DFT results

Task: estimate the evGW@r²SCAN result for Zn2TeSe (I-42d).
Answer: theoretical band-gap energy 2.69 eV
In the lab, ZnSe0.5Te0.5 (alloy, F-43m) shows a band gap of 2.3 eV.

Q: What does r²SCAN give for rock-salt ZnO (Fm-3m)?
A: The volume per atom is 9.7 A^3/atom.
Experimentally, ZnO (P63mc) has a volume of 11.90 Å³/atom (298 K, diffraction).

Task: estimate the rSCAN result for HfZrTi2Ge2 (P4mm) (1 + 1 superlattice).
Answer: DOS within ~0.4 eV of EF 0.756 states/eV per atom

Task: estimate the r²SCAN+D3(BJ) result for ZrTiSe2H2Br2 (R3m) (1 + 1 superlattice).
Answer: hole eff. mass (directional harmonic avg.) 0.968 m0

Task: estimate the HSE result for Ba3STeSe (P2/m) (1 + 1 superlattice).
Answer: average nearest-neighbor distance around Se (CN = 6) 3.375 Å and average nearest-neighbor distance around Te (CN = 6) 3.413 Å

Q: What does r²SCAN+D3(BJ)-ATM give for Ba4Hg3Ga (Pmm2)?
A: The enthalpy of formation is -0.51 eV atom⁻¹.

Q: What does r²SCAN give for Rh2BiSbS2 (P21) (4 + 4 superlattice) (remark: doubtful)?
A: The hole eff. mass (directional harmonic avg.) is 0.419 m0.

Q: What does r²SCAN give for La2C2N4BrCl (Pm) (1 + 1 superlattice)?
A: The conduction-band effective mass is 2.06 m0.